{"formula": "Mn4CuAlC2", "sg": "P-6m2, hexagonal", "xc": "r2SCAN meta-GGA", "nearest-neighbour Mn–C distance [angstrom]": 1.97, "nearest-neighbour Mn–Cu distance [angstrom]": 2.62, "nearest-neighbour Mn–Al distance [angstrom]": 2.67}
{"formula": "KAm2Cl6", "sg": "P-31m, trigonal", "xc": "r2SCAN+rVV10", "nearest-neighbour Am–Cl distance [angstrom]": 2.79, "nearest-neighbour K–Cl distance [angstrom]": 3.10}
{"formula": "TiNb2Si2", "sg": "P4/mbm, tetragonal", "xc": "r2SCAN meta-GGA", "Ti 3d partial density of states at the Fermi level per eV per Ti atom": 0.47, "Nb 4d partial density of states at the Fermi level per eV per Nb atom": 0.29, "Si 3p partial density of states at the Fermi level per eV per Si atom": 0.047}
{"formula": "La3Pt2Si3", "sg": "Cmcm", "xc": "r2SCAN meta-GGA", "ΔHf [eV/atom]": -1.12}
{"formula": "La4Pt3Ga", "sg": "Pmm2", "xc": "r2SCAN meta-GGA", "per-atom electron population of the occupied La(5d) states": 2.1, "band center ε_5d − EF of occupied La states [eV]": -2.39, "per-atom electron population of the occupied La(4f) states": 0.2, "band center ε_4f − EF of occupied La states [eV]": -2.16, "per-atom electron population of the occupied Pt(5d) states": 8.9, "band center ε_5d − EF of occupied Pt states [eV]": -3.36}
{"formula": "Rb3LaAc2S6", "sg": "C2/m, monoclinic", "xc": "HSE06 hybrid DFT", "theoretical Eg [eV]": 3.64}
{"formula": "AuGaO2", "sg": "R-3m, rhombohedral", "xc": "r2SCAN meta-GGA", "pressure coefficient of the band gap dE_g/dP [meV/GPa]": 11.3, "theoretical dE_g/d ln V [eV]": -1.96, "theoretical direct band gap deformation potential ∂Eg,dir/∂ln V [eV]": -4.55, "K [GPa]": 173}
{"formula": "Zr3Nb2Ga3", "sg": "P63/mcm, hexagonal", "xc": "r2SCAN meta-GGA", "remark": "metallic, and in good metals electrons carry most of the heat", "ratio of bulk modulus to shear modulus": 1.69, "compressional wave velocity [km/s]": 5.76, "shear wave velocity [km/s]": 3.32, "average sound velocity [km/s]": 3.68, "TD [K]": 412, "minimum lattice thermal conductivity κ_min [W/m-K]": 0.97}
{"formula": "cubic perovskite lead metagermanate", "xc": "r2SCAN meta-GGA", "compression modulus [GPa]": 193, "measured": "bulk modulus = 196 GPa (powder, Birch-Murnaghan fit to diamond-anvil-cell P-V data)"}
{"formula": "MgGa6", "sg": "P4/mmm, tetragonal", "xc": "r2SCAN meta-GGA", "color coordinate L*": 94, "CIELAB a*": 0.00, "color parameter b*": -1, "chroma in the CIE L*a*b* colour space": 1}
{"formula": "Ra2BiI", "sg": "R-3m", "xc": "r2SCAN+rVV10", "mean atoms-in-molecules (AIM) charge on Ra [e]": 1.36, "mean atoms-in-molecules (AIM) charge on Bi [e]": -1.86, "mean atoms-in-molecules (AIM) charge on I [e]": -0.87}
{"formula": "ZrTiCS", "sg": "P-6m2, hexagonal", "xc": "r2SCAN meta-GGA", "mean Bader basin volume V_Bader of Zr [Å³]": 12.4, "mean Bader basin volume V_Bader of Ti [Å³]": 9.0, "mean Bader basin volume V_Bader of C [Å³]": 14.3, "mean Bader basin volume V_Bader of S [Å³]": 20.3}
{"formula": "TaIrAu", "sg": "Imm2, orthorhombic", "xc": "r2SCAN meta-GGA", "remark": "metallic, and in good metals electrons carry most of the heat", "ratio of bulk modulus to shear modulus": 2.47, "compressional wave velocity [km/s]": 4.42, "shear wave velocity [km/s]": 2.27, "average sound velocity [km/s]": 2.54, "TD [K]": 299, "minimum lattice thermal conductivity κ_min [W/m-K]": 0.78}
{"formula": "Hf3ZrN", "sg": "Immm, orthorhombic", "xc": "r2SCAN meta-GGA", "absolute value of the nuclear quadrupole coupling constant of nitrogen [MHz]": 0.163, "highest-frequency N NQR line [MHz]": 0.149}
{"formula": "LiCuP3O9", "sg": "P212121, orthorhombic", "xc": "r2SCAN+U", "nearest-neighbour P–O distance [angstrom]": 1.48, "nearest-neighbour Cu–O distance [angstrom]": 1.96, "nearest-neighbour Li–O distance [angstrom]": 2.07}
{"formula": "CaLaRhCu", "sg": "Amm2, orthorhombic", "xc": "r2SCAN meta-GGA", "absolute value of the nuclear quadrupole coupling constant of copper [MHz]": 22.0, "highest-frequency Cu NQR line [MHz]": 12.5}
{"formula": "Ti3PtAl2N", "sg": "Fd-3m, cubic", "xc": "r2SCAN meta-GGA", "color coordinate L*": 75, "CIELAB a*": 3, "color parameter b*": 8, "chroma in the CIE L*a*b* colour space": 8}
{"formula": "Sc4OsGa3", "sg": "P4/mmm, tetragonal", "xc": "r2SCAN meta-GGA", "average interband dielectric loss factor ε″ over the 800–2500 nm band": 16}
{"formula": "Na3Sm2SbTe6", "sg": "C2/m, monoclinic", "xc": "r2SCAN+rVV10", "electron density-of-states effective mass [m0]": 2.2, "effective density of states for electrons at T = 300 K [per cm³]": 8.2e+19, "splitting between the lowest and second-lowest conduction bands [eV]": 0.05, "mh* [m0]": 1.0, "density-of-states mass md* for holes [m0]": 3.5, "Nv at 300 K [per cm³]": 1.6e+20}
{"formula": "Ba2Pd3AuGa4", "sg": "P-4m2, tetragonal", "xc": "r2SCAN meta-GGA", "Ba 5d partial density of states at the Fermi level per eV per Ba atom": 0.55, "Pd 4d partial density of states at the Fermi level per eV per Pd atom": 0.21, "Au 5d partial density of states at the Fermi level per eV per Au atom": 0.11, "Ga 4s partial density of states at the Fermi level per eV per Ga atom": 0.059, "Ga 4p partial density of states at the Fermi level per eV per Ga atom": 0.66}
{"formula": "La6Ir3Au2", "sg": "C2/m, monoclinic", "xc": "r2SCAN meta-GGA", "unscreened plasma energy of the conduction electrons [eV]": 2.28, "lowest bare plasma energy over all polarisations [eV]": 2.02, "lowest plasmon energy ħω_pl [eV]": 11.06, "plasmonic figure of merit −ε′/ε″ at 633 nm": 0.46, "solar absorptance αs (opaque) [%]": 46, "visible light transmittance of a 10 nm film [%]": 45}
{"formula": "Zr5Rh6In", "sg": "Immm", "xc": "r2SCAN meta-GGA", "average volume per atom [Å³/atom]": 17.5}
{"formula": "LaYRh2Ga2", "sg": "P-3m1, trigonal", "xc": "r2SCAN meta-GGA", "resistivity–mean free path product along the worst axis [×10⁻¹⁶ Ω m²]": 23.5}
{"formula": "BaNiSb2", "sg": "Cmcm, orthorhombic", "xc": "r2SCAN+rVV10", "remark": "metallic, and in good metals electrons carry most of the heat", "ratio of bulk modulus to shear modulus": 2.03, "compressional wave velocity [km/s]": 3.85, "shear wave velocity [km/s]": 2.10, "average sound velocity [km/s]": 2.34, "TD [K]": 236, "minimum lattice thermal conductivity κ_min [W/m-K]": 0.51}
{"formula": "La2Ir2In", "sg": "C2/c, monoclinic", "xc": "r2SCAN meta-GGA", "ΔHf [eV/atom]": -0.79}
{"formula": "Cs2CaHgCl6", "sg": "Fm-3m, cubic", "xc": "r2SCAN+rVV10 shifted to the HSE06 gap", "direct absorption onset at α = 10 μm⁻¹ [eV]": 4.80, "coefficient of direct absorption for 589 nm light [per μm]": 0.00, "theoretical maximum power conversion efficiency of a 0.5 μm thick solar cell from direct absorption [%]": 0.0}
{"formula": "Sn6TeSe5", "sg": "C2/m", "xc": "r2SCAN+rVV10", "compression modulus [GPa]": 53}
{"formula": "RbTaSi3O9", "sg": "P-6c2, hexagonal", "xc": "r2SCAN meta-GGA", "conduction-band effective mass [m0]": 3.40}
{"formula": "Sc3Ir", "sg": "Pnma", "case": "193Ir Mössbauer spectrum", "xc": "r2SCAN meta-GGA", "Ir Mössbauer isomer shift with respect to iridium metal [mm/s]": 2.87}
{"formula": "C10H10Cd2N4O10", "sg": "P21/c", "xc": "r2SCAN+rVV10", "electron effective mass along b [m0]": 9.0}
{"formula": "HfNi4Pt", "sg": "F-43m, cubic", "xc": "r2SCAN meta-GGA", "Js [T]": 0.20, "spin polarization P at the Fermi energy [%]": -44}
{"formula": "PuRu3B2", "sg": "P6/mmm, hexagonal", "xc": "r2SCAN meta-GGA", "average volume per atom [Å³/atom]": 13.1}